formula  space group  theory  volume [Å3/atom]  experiment
MgBeSi  P4/nmm, tetragonal  r2SCAN meta-GGA  14.9  -
Fe2(SO4)2F3  P-1, triclinic  r2SCAN+U  14.4  -
KCa3OsO6  R-3c, rhombohedral  r2SCAN meta-GGA  13.3  -
Cs4PdHgSb2  C2/m, monoclinic  r2SCAN meta-GGA  42.4  -
PdIF  Pca21, orthorhombic  r2SCAN+rVV10  20.7  -
LiBeMoO3  Pc, monoclinic  r2SCAN+U  8.9  -
NdNiSb  P63/mmc, hexagonal  DFT (PBE)  22.9  -
TlCuF6  P-1, triclinic  r2SCAN meta-GGA  12.7  -
CaPd2  P63/mmc, hexagonal  r2SCAN meta-GGA  18.8  -
AgYF4  P3, trigonal  r2SCAN meta-GGA  12.8  -
Mn2RuPt3Zn2  P4/mmm  r2SCAN meta-GGA  14.3  -
Cs2FeCl6  I4/mmm, tetragonal  r2SCAN+rVV10  28.2  -
FeB2O4  C2, monoclinic  r2SCAN+U  8.6  -
NdVO4  I41/amd, tetragonal  r2SCANh  14.4  volume = 14.39 Å³/atom (diffraction)
KTcO(PO4)  Pna21, orthorhombic  r2SCAN meta-GGA  14.0  -
VPO4  I-4, tetragonal  r2SCAN+U  16.7  VPO4 (Cmcm): volume = 10.65 Å³/atom (diffraction)
Pt5CuBe  P4/mmm  r2SCAN meta-GGA  14.2  -
Ba2Ca3Y4O11  C2/m  DFT (PBE)  15.6  -
WFe4CoAl4  P4/nmm, tetragonal  r2SCAN meta-GGA  11.7  -
Ag2AsS2  C2/m  r2SCAN+rVV10  23.3  Ag2AsS2 (Pc): volume = 21.05 Å³/atom (diffraction)
Li2RhF7  P42/m, tetragonal  DFT (PBE)  16.6  -
LaNd2Ta3O12  P21, monoclinic  r2SCAN+rVV10  13.3  -
Mg2BeN2  Ibam, orthorhombic  HSE06 hybrid DFT  9.1  -
TiNi3  P63/mmc, hexagonal  r2SCAN meta-GGA  11.4  -
K2MgNiF6  P4/mmm, tetragonal  r2SCAN+U  12.8  -
RuPtAl2  Fm-3m  r2SCAN meta-GGA  13.6  -
LiOH  P4/nmm  r2SCAN+rVV10  8.5  volume = 9.08 Å³/atom (diffraction)
LaScAl2O6  C2/c  DFT (PBE)  12.7  -
NiMnO3  P-31c, trigonal  r2SCAN+U  9.5  -
BeCO3  P3121, trigonal  DFT (PBE)  9.0  -
KCr5Se8  C2/m, monoclinic  r2SCAN meta-GGA  21.8  -
ZrSbSe2  P-3m1  r2SCAN+rVV10  27.6  -